CoPd₂Pt₂ (space group No. 107), same cell size and shape as CoPt₂Ni₂ by r2SCAN meta-GGA → magnetic moment per atom 0.63 μB per atom
stannite CdCu₂SiTe₄ (space group No. 121), (110) biaxial strain, ε_∥ = +3%, ε_⊥ = 0 by WC (remark: doubtful: the gap is so narrow that the bands may be crossed or inverted) → theoretical minimum direct band gap 0.052 eV
Ag₂Ga₃Ta (space group No. 99) by SOGGA11 (remark: doubtful) → N(E) within ~0.2 eV of E_F 0.454 states/eV per atom
MoNTa (space group No. 129) by MACE-MPA-0 (machine-learned potential) → volume 12.2 Å³/atom; vs experiment: volume = 12.34 Å³/atom (diffraction)
AuIn₅ (space group No. 123) by WC → N(E) within ~0.2 eV of E_F 0.475 states/eV per atom
MgSbO2F (space group P21/m), -1% uniaxial strain along [001] by BEEF-vdW → volume 14.4 Å³/atom
RbLuRuH6 (space group F-43m) by DFT (PBEsol) (remark: doubtful) → harmonic average of the effective mass of holes over crystal directions 3.537 m_e
SrCo2Ge2 (space group I4/mmm) by BEEF-vdW → volume 18.0 Å³/atom
Ba₂S₆WZn (space group No. 225) by DFT (PBEsol) → lowest zone-center optical phonon frequency (negative if imaginary) -97.99 cm^-1
K2PdS2 (space group Cmc21) by BLYP (remark: doubtful: it includes the strain energy of another functional's geometry) → formation energy per atom -0.95 eV/atom
Ba₂LuO₆W (space group No. 12) by HISS → volume 14.2 Å³/atom
I₂Li₄O (space group No. 139) by DFT-LDA → formation energy per atom -1.75 eV/atom
PdSi₂Ta₂ (space group No. 71) by HSE06 hybrid DFT → formation energy per atom -0.70 eV/atom
LiAgAl2Te4 (space group I-4) by r2SCAN meta-GGA → conduction-band effective mass 0.21 m_e
Ag₂SrTe₂ (space group No. 139) by DFT (PBEsol) → lowest zone-center optical phonon frequency (negative if imaginary) 59.56 cm^-1
C₄Si₂TaW (space group No. 156) by r2SCAN meta-GGA → N(E) within ~0.2 eV of E_F 0.285 states/eV per atom
FrNaCuPo2 (space group I-4m2) by r2SCAN meta-GGA → formation energy per atom -0.48 eV/atom
Heusler InMnPd₂ by HSE06 hybrid DFT → N(E) within ~0.2 eV of E_F 0.338 states/eV per atom, spin polarization around the Fermi energy -12.61 %, largest single-site spin moment (m_max) 4.531 μB; vs experiment: ordered moment = 4.3 μB (cubic, for Mn, 4.2 K)
CaF₆Sn (space group No. 225), at a pressure of 4 GPa by SevenNet-l3i5 (machine-learned potential) → volume 18.2 Å³/atom
FeO₆Sr₂Zr (space group No. 225) by r2SCAN meta-GGA → magnetic moment per atom 0.40 μB per atom
Au₂FeSb (space group No. 139) by SevenNet-l3i5 (machine-learned potential) (remark: not the ground state; doubtful: it relaxed to a cell whose proportions differ from the given one's by over 8%) → stiffness matrix element C11 84.41 GPa, stiffness matrix element C12 106.6 GPa, stiffness matrix element C13 100.7 GPa, stiffness matrix element C33 144.2 GPa, stiffness matrix element C44 0.00 GPa
AgGaIrTi (space group No. 216) by HSE06 hybrid DFT → N(E) within ~0.2 eV of E_F 0.643 states/eV per atom, mean Fermi speed 3.910 10⁵ m/s
MgHgTe2 (space group P3m1), at 2 GPa by PET-MAD-S 1.6 (machine-learned potential) → lattice thermal conductivity (κ_xx + κ_yy + κ_zz)/3 at 300 K 1.583 W m⁻¹ K⁻¹, phonon thermal conductivity perpendicular to the c-axis at 300 K 1.764 W m⁻¹ K⁻¹, c-axis κ_lat at 300 K 1.219 W m⁻¹ K⁻¹, directionally averaged lattice thermal conductivity at 300 K without isotope scattering 1.592 W m⁻¹ K⁻¹
CdHg2S2Se (space group Cmc21) by DFT (PBEsol) → arithmetic mean of the Voigt and Reuss shear moduli 15.27 GPa, E_VRH 42.04 GPa, isotropic Poisson ratio (VRH) 0.377, v_L (polycrystal) 3.341 km/s, polycrystalline transverse sound velocity 1.485 km/s, θ_D from the mean sound velocity 167.8 K